CdInPSe [R3m] by PBEsol on HSE06 bands + spin-orbit coupling → one-third of the trace of the electron mobility tensor at room temperature 1858 cm2/V·s, electron mobility (⊥ c, 300 K) 1923 cm2/V·s, electron mobility (∥ c, 300 K) 1726 cm2/V·s, longitudinal electron mobility (parallel to stress, 300 K) 1726 cm2/V·s, μ_n (⊥ stress, avg., 300 K) 1923 cm2/V·s, hole mobility at room temperature averaged over x, y and z 104.0 cm2/V·s
Sc₃SnO [Pm3̄m, no. 221] by HSE06 hybrid DFT (remark: doubtful: it includes the strain energy of another functional's geometry) → formation energy from the elements -1.52 eV atom⁻¹
Rb₂TeBr₃Cl₃ [Cm, no. 8] by r2SCAN meta-GGA → atomic volume 33.3 A^3/atom
HfNb2Ti3N6 [P312] by MACE-MPA-0 (machine-learned potential) (remark: without LO-TO splitting) → highest optical phonon frequency at Γ 549 cm^-1
TiPdAl [P6₃/mmc, no. 194], under biaxial strain of +2% in the (0001) plane by r2SCAN+SOC → atomic volume 15.5 A^3/atom
copper(II) metasilicate [Pmma, no. 51], -1.5% strain applied along the [010] axis by PET-OMat-S+D3(BJ) (machine-learned potential) (remark: not the ground state) → lowest optical-branch frequency at the BZ center (negative for an imaginary mode) 73.16 cm^-1
lanthanum orthotantalate [C2/m, no. 12] by HSE06+BSE (remark: doubtful) → binding energy E_b of the lowest-energy direct exciton 0.841 eV, photon energy of the first optically allowed exciton resonance 4.855 eV, n at 589 nm including e–h interaction 2.079
ilmenite-type sodium niobium oxide [R3̄, no. 148], +2% equibiaxial strain in (0001), other strain components zero by DFT (PBEsol) → static relative permittivity 15.6; vs expt.: unstrained NaNbO3 (Pbcm): static permittivity 600 (single crystal)
FrRhF₆ [R3̄, no. 148] by r2SCAN+rVV10 → largest on-site spin moment 1.117 μ_B
bismuth(III) telluride [C2/m, no. 12] by rVV10 → mean density of states in a window of roughly ±0.2 eV centred on E_F 0.075 states/eV per atom, structural energy difference relative to the R3̄m form 70.50 meV/atom
ordered In₀.₅Al₀.₅Sb [P4̄m2, no. 115], under biaxial strain of -1% in the (001) plane by mBEEF → strain energy per atom 1.483 meV/atom, average in-plane normal stress (+ tensile, − compressive) -0.767 GPa
rock-salt magnesium selenide [Fm3̄m, no. 225], -3% strain applied along the [111] axis by TASK → calculated E_g^dir 4.932 eV; vs expt.: unstrained MgSe (zinc blende, F-43m): band gap 4.05 eV (300 K)
AgCu₂GaO₄ [I4̄2m, no. 121] by vdW-DF-cx (remark: doubtful: it relaxed to a cell whose proportions differ from the given one's by over 8%) → magnetic moment 0.00 μ_B/atom
Cd₂SnSe₂S₂ [Fmm2, no. 42] by DFT-LDA → formation energy from the elements -0.49 eV atom⁻¹
B2 nickel monoaluminide [Pm3̄m, no. 221] by LAK → atomic volume 12.0 A^3/atom; vs expt.: volume 11.96 Å³/atom (diffraction)
LaPbSbO₆ [P312, no. 149], under biaxial strain of +1% in the (112̄0) plane by SOGGA11 → relative permittivity ε_r (electronic contribution, averaged over directions) 3.966, n_∞ (orientational average) 1.991
ZrRuAl₂ [F4̄3m, no. 216] by PET-MAD-S 1.6 (machine-learned potential) → formation energy from the elements -0.58 eV atom⁻¹
AgBS₂ [C2/c, no. 15], under biaxial strain of -1% in the (001) plane by ωB97X (remark: doubtful: the step to a band edge, which was taken from another method's bands, may not hold here) → calculated bandgap energy 7.33 eV
chromium disilicide [I4/mmm, no. 139] by DFT (PBEsol) → lowest optical-branch frequency at the BZ center (negative for an imaginary mode) 314.9 cm^-1
HfVSi₂O₇ [C2, no. 5], under 3 GPa by WC → magnetic moment 0.27 μ_B/atom
NaAgHgGeSSe₃ [P1, no. 1], +2% equibiaxial strain in (010), other strain components zero by DFT (PBEsol) → lowest optical-branch frequency at the BZ center (negative for an imaginary mode) 26.65 cm^-1
Cd₃In₃P₃Se₂S [Cm, no. 8] by HSE06 hybrid DFT → lattice parameter a 7.292 Å, cell length b 12.63 Å, c-axis length 7.360 Å, ρ 5.007 g/cm3, average nearest-neighbour interatomic distance 2.564 Å, conventional unit-cell parameter β 109.3 °
Ba3Ca [P4/mmm], on the lattice of Ba3Sr by HSE06 hybrid DFT (remark: doubtful: the average over energy may be far from the value at the Fermi level itself, and can even change the other way) → mean density of states in a window of roughly ±0.2 eV centred on E_F 1.271 states/eV per atom
RbC2O2 [C2/m] by DFT (PBEsol) → mean distance d_avg of the 6 nearest atoms from the Rb site 2.913 Å
ordered Rb₀.₅K₀.₅LiSe [P4mm, no. 99] by r2SCAN meta-GGA → ρ 3.217 g/cm3, average nearest-neighbour interatomic distance 2.893 Å, lattice parameter a 4.548 Å, c-axis length 7.395 Å, mean distance d_avg of the 4 nearest atoms from the Se site 2.653 Å
ordered Hg₀.₂₅Zn₀.₇₅S₀.₇₅Se₀.₂₅ [R3m, no. 160] by BEEF-vdW → Debye temperature (elastic) 251.4 K
SrMg₂P₂ [I4/mmm, no. 139] by PET-OMat-S (machine-learned potential) → elastic stiffness coefficient c11 119.1 GPa, elastic stiffness coefficient c12 4.84 GPa, elastic stiffness coefficient c13 14.49 GPa, elastic stiffness coefficient c33 87.37 GPa, elastic stiffness coefficient c44 -0.77 GPa
NbCo₄Al [F4̄3m, no. 216], +1.5% strain applied along the [001] axis by DFT-LDA → mean density of states in a window of roughly ±0.2 eV centred on E_F 1.175 states/eV per atom, strain energy per atom 1.752 meV/atom, σ (uniaxial, tension positive) 3.268 GPa
Cs₂AgRhCl₆ [P3̄m1, no. 164], under biaxial strain of +1% in the (101̄0) plane by PET-OMAD-S (machine-learned potential) → atomic volume 28.9 A^3/atom
IrPd₃ [Pm3̄m, no. 221] by DFT (PBEsol) → atomic volume 14.4 A^3/atom
ordered Mg₂In₀.₅Ga₀.₅AsN₄ [Pm, no. 6] by DFT (PBEsol) (remark: without LO-TO splitting) → highest optical phonon frequency at Γ 771 cm^-1
ordered PtTeS₀.₂₅Se₀.₇₅ [Cm, no. 8], with the lattice vectors of Sn₄Te₄SSe₃ by rVV10 (remark: without LO-TO splitting) → highest optical phonon frequency at Γ 212 cm^-1